{"compound": "Cd2Hg2ZnS5", "space_group": "I-4m2, No. 119", "system": "As atom occupying a S lattice site (As_{S}) (next to 2 Hg and 2 Zn), with 4% arsenic", "method": "HSE06", "calculated largest energy gap near the Fermi level [eV]": 1.180, "calculated highest occupied to lowest unoccupied eigenvalue gap [eV]": 0.000}
{"compound": "Bi2Sb2Se3Te3", "space_group": "C2/m, No. 12", "system": "neutral F at an interstitial site (F_{i}), 30-atom supercell", "method": "LDA (VWN)", "calculated largest energy gap near the Fermi level [eV]": 0.398, "calculated highest occupied to lowest unoccupied eigenvalue gap [eV]": 0.000}
{"compound": "Na3Mg2BiO6", "space_group": "C2/m", "system": "Cd substituting for Na (site 1 of 2), 1 in 12", "method": "HSE06", "remark": "doubtful", "calculated largest energy gap near the Fermi level [eV]": 3.002}
{"compound": "Ni2GeO4", "space_group": "I41/amd", "system": "Si substituting for Ge, 1 in 4", "method": "r²SCANh", "calculated largest energy gap near the Fermi level [eV]": 3.576, "calculated highest occupied to lowest unoccupied eigenvalue gap [eV]": 3.576, "total magnetic moment per cell [μ_B]": 16, "maximum local spin moment [μ_B]": 1.704}
{"compound": "Cd7ZnTe8", "space_group": "P3m1, No. 156", "system": "Cl atom occupying a Te lattice site (Cl_{Te}) (site 3 of 8), 1-in-24 replacement", "method": "HSE06", "calculated largest energy gap near the Fermi level [eV]": 1.176, "calculated highest occupied to lowest unoccupied eigenvalue gap [eV]": 0.000}
{"compound": "Ge2HfTiO6", "space_group": "R3m", "system": "neutral Ge vacancy (site 2 of 2), 40-atom cell", "method": "r2SCAN", "calculated largest energy gap near the Fermi level [eV]": 1.934, "calculated highest occupied to lowest unoccupied eigenvalue gap [eV]": 1.934}
{"compound": "beta-lutetium disilicate", "experiment": "optical gap = 7.15 eV (10 K, exciton peak in synchrotron VUV luminescence excitation)", "method": "HSE03", "calculated largest energy gap near the Fermi level [eV]": 6.245, "calculated highest occupied to lowest unoccupied eigenvalue gap [eV]": 6.245}
{"compound": "Ba3WO5Cl2", "space_group": "P21/m, No. 11", "system": "neutral vacant W site (Va_{W}), 44-atom supercell", "method": "r²SCAN0", "calculated largest energy gap near the Fermi level [eV]": 2.365, "calculated highest occupied to lowest unoccupied eigenvalue gap [eV]": 2.238, "total magnetic moment per cell [μ_B]": 2, "maximum local spin moment [μ_B]": 0.533}